First-principles data

compound & symmetry & system & theory & remark & result & experimental value \\
\hline
niobium nitride (NbN) & P6$_3$mc & - & RPBE & - & volume 13.4 Å³/atom & NbN (Fm-3m): volume 10.47 Å³/atom (diffraction) \\
AuAg7InSn & Pm & - & vdW-DF-C09 & - & volume 18.2 Å³/atom & - \\
NiAs-type TiS & - & - & PBE & - & density of states within about 0.2 eV of the Fermi level 0.594 states/eV per atom & - \\
iridium nickel silicide (IrNiSi$_2$) & Pm & - & PBEsol & - & theoretical band gap 0.00 eV & - \\
ordered Hf$_{0.5}$Ti$_{0.5}$Se$_2$ & P$\bar{3}$m1 & - & PBE+D3(BJ) & - & energy of formation -1.21 eV/atom & - \\
ScSbGe$_2$Te$_2$ & P4mm & - & r2SCAN & - & density of states within about 0.2 eV of the Fermi level 0.459 states/eV per atom & - \\
PbSiP$_2$ & R3m & P = 2 GPa & PBE+D3(BJ) & doubtful: the k-mesh, or the interpolation on it, may be too coarse & lattice constant a 3.688 Å; lattice constant c 24.56 Å; density 5.120 g/cm³; mean distance to the nearest neighbour 2.326 Å; shortest distance from Pb to its first shell of neighbours 2.615 Å; longest distance from Pb to its first shell of neighbours 2.615 Å & - \\
α-quartz GeO$_2$ & - & - & HSE06@PBE & - & theoretical band gap 5.29 eV & band gap 6.6 eV (hexagonal, quartz type) \\
GeSnO3 & Pm-3m & - & LAK & - & theoretical band gap 2.13 eV & - \\
W$_3$ZrS$_4$Te$_4$ & P3m1 & - & PET-OMat-S (machine-learned potential) & doubtful: it includes the strain energy of another functional's geometry & energy of formation -0.53 eV/atom & - \\
NaAsSeTe & P3m1 & - & PBEsol & doubtful & mean electron mass 0.27 m_e & - \\
Li-Cd compound Li$_2$Cd$_5$ & P4/mbm & - & PET-OMAD-S (machine-learned potential) & - & bulk modulus 43 GPa & - \\
LaSnAlTiO$_6$ & F$\bar{4}$3m & - & PBE & - & mean electron mass 1.14 m_e & - \\
rutile TiO$_2$ & - & +1.5% equibiaxial strain in (001), other strain components zero & r2SCAN & - & lowest optical phonon at the zone centre (negative if imaginary) 18.72 cm⁻¹ & - \\
ordered GaSb$_{0.8}$As$_{0.2}$ & R3m & - & PBE+D3(BJ) & doubtful & density of states within about 0.2 eV of the Fermi level 0.027 states/eV per atom & - \\
Lu-Ir-Au-Ag compound Lu$_4$IrAuAg$_2$ & R$\bar{3}$m & under uniaxial strain of -1.2% in the [0001] direction & PBEsol & - & volume 20.1 Å³/atom & - \\